Simulation summary

1. ordered Mg0.5Zn0.5O [P3m1], V_Zn⁰ (site 1 of 3), 36-atom cell: PBEsol cell spin magnetic moment 1.925 Bohr magnetons, highest spin moment of any atom 0.331 Bohr magnetons
2. Au3CuSn4 [C2/m], (100) surface, 5.5 Å film: PW91 theoretical electronic band gap 0.00 eV
3. Ti2SiGe [C2/m], (010) surface, 5.4 Å film: PBEsol E_surf 1.84 J/m²
4. ordered HgSe0.125S0.125Te0.75 [Amm2]: PET-OMat-S (machine-learned potential) bulk modulus K 37 GPa
5. AlSb (aluminum antimonide): PBE theoretical largest gap near E_F 1.250 eV, theoretical HOMO-LUMO gap 1.250 eV [measured: band gap = 1.65 eV (zincblende)]
6. ZrSi2N4 [Pm], neutral N vacancy (site 8 of 8), 28-atom cell: PBE maximum displacement of a host atom from its unrelaxed position 0.236 Å
7. KRbAgAlF6 [F-43m], neutral Ag vacancy, 40-atom cell, from the pure elements: SevenNet-l3i5 (machine-learned potential) formation energy E_f 0.27 eV
8. Mo2WNbS8 [Pmm2]: LDA (remark: doubtful) near-Fermi-level density of states (DOS, window half-width ≈ 0.4 eV) 0.241 states/eV per atom
9. Pd2WTiSi4 [P4/mmm], Cu_Pd (14-fold site), 1 in 8: PBEsol length of lattice vector a 4.117 Å, c 6.497 Å, average distance from the dopant site to its 14 nearest neighbors 2.791 Å, relative change in volume per atom -0.375 %
10. HfSn2GeSi2N8 [Pm]: PBEsol electron band mass 0.30 m_0
11. Pb2SnHfBa4O12 [I4/mmm]: HSE06@PBE theoretical electronic band gap 1.55 eV
12. AlCuTi [P3m1]: PET-OMat-S (machine-learned potential) mean atomic volume 14.9 A^3/atom
13. C (carbon) [R-3m], two-dimensional (2D) nanosheet, 2 layers: rev-vdW-DF2 (remark: doubtful) work function φ 4.42 eV [measured: C (P63/mmc): work function = 4.8 eV (film, 7 layers, Kelvin probe force microscopy in ultra-high vacuum)]
14. ordered AsSbSe0.5Te2.5 [Pm], two-dimensional (2D) nanosheet, 1 layer: PET-OMat-S+D3(BJ) (machine-learned potential) formation enthalpy 0.01 eV atom⁻¹
15. Al3Ag [C2/m]: PBE mean atomic volume 16.9 A^3/atom
16. Hf3ScN4 [Pm-3m]: PET-MAD-S 1.6 (machine-learned potential) ω_max(Γ) of the simulation cell 497.7 1/cm, excess enthalpy over a mechanical mixture of Fm-3m HfN and Fm-3m ScN -46.64 meV/atom
17. GaTe (gallium(II) telluride) [R3m]: HSE06@PBE theoretical lowest direct bandgap 0.877 eV [measured: GaTe (P63/mmc): smallest direct gap = 1.45 eV (film, optical transmission)]
18. Pb3SnGe4Si4 [Cm]: MACE-MPA-0 (machine-learned potential) isotropic aggregate V_S 1.810 km/s, Debye characteristic temperature from elastic data 201.2 K
19. NbBiSe4 [Pmn21]: PBE+D3(BJ) mean atomic volume 25.5 A^3/atom
20. ordered W0.5Mo0.5O2 [Cmmm]: PW91 (remark: doubtful: it includes the strain energy of another functional's geometry) formation enthalpy -1.95 eV atom⁻¹
21. Cd3S2Se [P3m1]: PBEsol theoretical lowest direct bandgap 0.570 eV
22. Zr6CN5 [P-3m1], S_N (site 2 of 3), 20% S: AM05 near-Fermi-level density of states (DOS, window half-width ≈ 0.4 eV) 0.349 states/eV per atom
23. KRbWCl6 [F-43m]: PET-MAD-S 1.6 (machine-learned potential) ω_max(Γ) of the simulation cell 348.8 1/cm
24. Ge4SSe2Te [R3m], As substituting for Se (site 1 of 2), 1 in 8: PBEsol (remark: doubtful: it includes the strain energy of another functional's geometry) energy of substitution 0.69 eV
25. (110)-oriented NiCoSi2 surface [Pmm2], 6.5 Å film: r²SCAN+rVV10 net spin moment 0.16 μB/atom
26. HfPtS4, sheet: LDA ionization potential 6.25 eV
27. Ni3Pd2IrSi3 [Amm2]: LDA (remark: doubtful: it includes the strain energy of another functional's geometry) excess enthalpy over a mechanical mixture of P-62m PdNiSi and P-62m IrNiSi 2.255 meV/atom
28. Zn2MgO3 [Cm]: PBE theoretical electronic band gap 1.52 eV [measured: Zn2MgO3 (alloy, P63mc): band gap = 3.99 eV (film, optical transmission)]
29. ScInN2 [P3m1], (11-20) surface, 3.6 Å film: PBEsol ionization potential 4.52 eV
30. Al12P9Sb2As [Cm]: GFN1-xTB (tight binding) mean atomic volume 21.9 A^3/atom
31. HfGeO4 (hafnium germanate) [Cmmm], Sb_Ge, under -0.8% of biaxial strain in the (010) plane (on the ordered crystal's own axes), 1 in 4: PBEsol (remark: doubtful) energy of substitution 2.02 eV
32. tetragonal SrC2 [I4/mmm]: r²SCAN formation enthalpy -0.22 eV atom⁻¹ [measured: formation enthalpy = -84.5 kJ/mol (tetragonal, 298 K)]